Calculated properties

When cubic Ba2BiTaO6 (space group Fm-3m) (at 5 GPa) is calculated with DFT (r2SCAN), the mean electron mass is 0.84 m_e.

We ran Stillinger-Weber (force field) on Cd2Hg2S3Se (space group Pm) and found that its shear modulus (Hill average) is 30.02 GPa, its Young's modulus (Hill average) is 77.33 GPa, its Poisson's ratio (Hill average) is 0.288, its longitudinal speed of sound in a polycrystal is 3.947 km/s, its transverse speed of sound in a polycrystal is 2.153 km/s and its elastic Debye temperature is 242.3 K.

We ran hybrid DFT (HSE06) on Ti2Ni7 (space group Fmmm) and found that its density of states within about 0.2 eV of the Fermi level is 0.545 states/eV per atom.

When Mo3Ni2W3 (space group P4mm) (+3% [001]/[110] shear strain) is calculated with DFT (LDA), the density of states within about 0.2 eV of the Fermi level is 0.820 states/eV per atom.

When Co3Cu (space group P-6m2) is calculated with WC, the density of states within about 0.2 eV of the Fermi level is 0.983 states/eV per atom, the mean Fermi velocity is 2.771 10⁵ m/s, the spin polarisation near the Fermi level is -65.48 % and the largest spin moment on one atom is 1.554 μB.

When AsO6PbSb (space group P312) is calculated with DFT (r2SCAN), the energy of formation is -1.52 eV/atom.

When IrLa8RuZn6 (space group Cmmm) (under 1 GPa pressure) is calculated with DFT (r2SCAN), the calculated band gap is 0.00 eV.

When alpha′-Ag3In (+2.4% [110] uniaxial strain, lateral dimensions fixed) is calculated with DFT (r2SCAN), the density of states within about 0.2 eV of the Fermi level is 0.289 states/eV per atom, the mean Fermi velocity is 12.79 10⁵ m/s, the energy relative to the unstrained cell is 3.875 meV/atom and the uniaxial stress, positive in tension is 2.691 GPa.

When AlGaHf6 (space group P-6m2) is calculated with DFT (PBEsol) (remark: without LO-TO splitting), the top optical phonon is 263 cm-1.

Experiment gives CoSnTi (F-43m) a volume of 17.97 Å³/atom (diffraction). When CoSnTi (space group P-62m) is calculated with PET-OMat-S (machine-learned potential), the volume is 15.9 Å³/atom.

As measured, unstrained Ag2CO3 (P21/m) has a volume of 12.57 Å³/atom (diffraction). We ran DFT (r2SCAN) on monoclinic Ag2CO3 (under uniaxial strain of +1.5% in the [100] direction) and found that its volume is 12.6 Å³/atom.

When BiSn3 (space group I-42d) is calculated with SevenNet-0 (machine-learned potential), the energy of formation is 0.01 eV/atom.

When MnPt2Zr (space group Pmmm) is calculated with DFT (r2SCAN) (remark: not the ground state), the energy of formation is -0.82 eV/atom.

We ran DFT (PBEsol) on SrHSeBr (space group P63mc) and found that its volume is 26.8 Å³/atom.

We ran DFT (r2SCAN) on As3Ga4InN2 (space group R3m) (under uniaxial strain of +2.4% in the [11-20] direction) and found that its calculated band gap is 0.00 eV.

When Mg2MnS6Sc2 (space group C2/m) is calculated with rSCAN (remark: doubtful: it includes the strain energy of another functional's geometry), the energy of formation is -1.80 eV/atom.